SnPtS2Se2 (Pm) by PBE+D3(BJ) (remark: doubtful) => static εr 22.2
TaHf2V2N5 (R3m), at 4 GPa by GGA-PBE => volume per atom 10.2 Å³/atom
ordered Sc0.8In0.2N (C2/m), [100] axis strained uniaxially by +1% by GGA-PBE => strain energy 1.259 meV/atom, applied uniaxial stress (σ > 0 for tension) 3.404 GPa
YPt4B (P6/mmm) by PET-OMat-S (machine-learned potential) => elastic tensor component C44 44.70 GPa, isotropic Poisson ratio (VRH) 0.341, vL (polycrystal) 4.247 km s⁻¹, aggregate shear-wave velocity VS 2.088 km s⁻¹, θD from elastic constants 274.8 K
CaZrO2I2 (P4mm) by SevenNet-0+D3(BJ) (machine-learned potential) => wavenumber of the lowest-lying optical phonon at the Brillouin zone centre (negative if imaginary) 60.06 cm-1
ZrSnS2Se2 (Pm), +2.4% equibiaxial strain in (100) by PBE+D3(BJ) => volume per atom 24.3 Å³/atom
BaSrZr2O6 (P4/mmm), 1.5 GPa by r²SCAN => calculated bandgap energy 3.81 eV
HfNbC2 (P4/mmm), on the lattice of TaNbC2 by GGA-PBE => ρ0λ averaged over transport directions 9.710 10⁻¹⁶ Ω m², (ρλ)_ab 10.26 10⁻¹⁶ Ω m², c-axis resistivity–mean free path product 8.773 10⁻¹⁶ Ω m², isotropic Poisson ratio (VRH) 0.223, vL (polycrystal) 7.713 km s⁻¹, aggregate shear-wave velocity VS 4.607 km s⁻¹
MnSi (Pm-3m) by DFT-LDA => volume per atom 10.4 Å³/atom [measured: MnSi (P213): volume 11.82 Å³/atom (diffraction)]
ScPb2NbO6 (Amm2), -2% equibiaxial strain in (001) by GGA-PBEsol => wavenumber of the lowest-lying optical phonon at the Brillouin zone centre (negative if imaginary) 55.42 cm-1, mean clamped-ion dielectric constant 6.340, static refractive index n(0) averaged over directions 2.518
MnBiVO5 (P-1) by PBE+U => largest local magnetic moment (spin contribution) 4.600 Bohr magnetons
Pt4Co2Ge3 (Amm2), +1% biaxial strain in (001), no Poisson relaxation by GGA-PBE => ⟨dNN⟩ 2.453 Å, shortest Ge–X distance (X in the first shell) 2.394 Å, first-shell Ge bond distance (max.) 2.868 Å
rutile IrO2, [100] axis strained uniaxially by -1.6% by PET-MAD-S 1.6 (machine-learned potential) => volume per atom 10.6 Å³/atom [measured: unstrained IrO2 (P42/mnm): volume 10.68 Å³/atom (diffraction)]
Pb2HgS2Te (P3m1) by PET-OMAD-S (machine-learned potential) => formation energy from the elements -0.27 eV/atom
Hg2MgSTe2 (Imm2), [100] axis strained uniaxially by +2% by DFT-LDA (remark: doubtful: the gap is so narrow that the bands may be crossed or inverted) => calculated minimum direct band gap 0.016 eV
Au4PO4I (C2/m) by GGA-PBE => near-Fermi-level density of states (DOS, window half-width ≈ 0.2 eV) 0.495 states/eV per atom